Calculated properties

1. AsB3O6 (P2_12_12_1): DFT-PBEsol computed min. direct gap 5.39 eV
2. NaCu5S3 (Cmcm): r2SCANh computed min. direct gap 1.62 eV, crystallographic density D_x 4.76 g/cm3, signed distance to the hull of all other phases (positive above) 22 meV atom⁻¹ [expt.: NaCu5S3 (P6322): optical gap 0.49 eV (hydrothermally synthesised, diffuse reflectance)]
3. Ca4Nb2O9 (P2_1/c): DFT-HSE06 computed min. direct gap 4.66 eV
4. BeN4Si2Zn (Pmc2_1): DFT-HSE06 computed min. direct gap 5.03 eV, crystallographic density D_x 4.18 g/cm3, signed distance to the hull of all other phases (positive above) 61 meV atom⁻¹
5. Ag6As6GdNaO24Sr4 (P1): DFT-HSE06 computed min. direct gap 3.24 eV
6. MgIn2SnAs4 (I-4): DFT-HSE06 computed min. direct gap 0.78 eV, computed SOC-corrected band gap 0.66 eV
7. AgBi2TaTe2O10 (P-1): DFT-HSE06 computed min. direct gap 4.00 eV, computed SOC-corrected band gap 3.50 eV, crystallographic density D_x 7.52 g/cm3, signed distance to the hull of all other phases (positive above) 67 meV atom⁻¹
8. BaCaCdGa2GeO8 (Pc): DFT-HSE06 computed min. direct gap 4.23 eV
9. CrMoO9V4 (P-3): DFT-HSE06 computed min. direct gap 1.75 eV, crystallographic density D_x 5.37 g/cm3
10. Mg4O5Zn (I4/m): DFT-HSE06 computed min. direct gap 5.80 eV
11. RbThAgPo3 (Cmcm): DFT-HSE06 computed min. direct gap 1.58 eV, computed SOC-corrected band gap 0.86 eV
12. BiBr4Cu (P-1): DFT-HSE06 computed min. direct gap 2.84 eV, computed SOC-corrected band gap 2.10 eV
13. clinopyroxene GeMgO3: DFT-HSE06 computed min. direct gap 4.78 eV, crystallographic density D_x 4.40 g/cm3, signed distance to the hull of all other phases (positive above) -15 meV atom⁻¹ [expt.: GeMgO3 (Pbca): optical gap 5.68 eV (polycrystal, 295 K, diffuse reflectance); GeMgO3 (ilmenite, R-3): density 4.97 g/cm³]
14. SrCuZnGaS4 (P31): DFT-HSE06 computed min. direct gap 2.88 eV
15. gamma-MnSe: DFT-HSE06 computed min. direct gap 3.37 eV [expt.: MnSe (P63mc): band gap 3.5 eV (nanostructure, optical gap)]
16. Mg4PoSe3 (P-6m2): DFT-HSE06 computed min. direct gap 1.00 eV
17. Ti3B8O6N8 (P-3): r2SCANh computed min. direct gap 1.97 eV, crystallographic density D_x 2.79 g/cm3, signed distance to the hull of all other phases (positive above) 71 meV atom⁻¹
18. CsPb (I4_1/acd): DFT-HSE06 computed min. direct gap 0.76 eV, computed SOC-corrected band gap 0.69 eV
19. zinc-blende GaN (F-43m): HSE06+D3 computed min. direct gap 3.17 eV, computed SOC-corrected band gap 3.16 eV, crystallographic density D_x 6.25 g/cm3, signed distance to the hull of all other phases (positive above) 10 meV atom⁻¹ [expt.: band gap 3.23 eV (β, 300 K, direct), band gap 3.28 eV, density 6.095 g/cm³ (zincblende)]
20. BiO5Ru (P1): DFT-HSE06 computed min. direct gap 1.28 eV, computed SOC-corrected band gap 1.09 eV
21. CaO4U (I4_1/amd), no spin: DFT-r2SCAN computed min. direct gap 1.58 eV
22. Ca3Al2Ge3O12 (Ia-3d): DFT-HSE06 computed min. direct gap 5.63 eV, computed SOC-corrected band gap 5.63 eV [expt.: optical gap 6.0 eV (garnet, approximate, absorption edge near 210 nm, diffuse reflectance)]
23. Zn2GeS4 (I-42m): DFT-HSE06 computed min. direct gap 3.62 eV
24. Li2N2Ti (P-3m1): DFT-HSE06 computed min. direct gap 2.60 eV